Calculated properties

Ti2TaMoC3 [P-1], +1% (010) biaxial strain by DFT-PBEsol -> mean atomic volume 11.7 Å^3/atom
Ba3La6CoNi2 [P-31m] by DFT-HSE06 -> mean atomic volume 38.7 Å^3/atom
AlBNP [C2/m], at a pressure of 10 GPa by r2SCAN+rVV10 -> mean atomic volume 11.7 Å^3/atom
ZrP2O6H2 [P-3m1] by rev-vdW-DF2 -> mean atomic volume 12.7 Å^3/atom [experiment: volume 12.89 Å³/atom (diffraction)]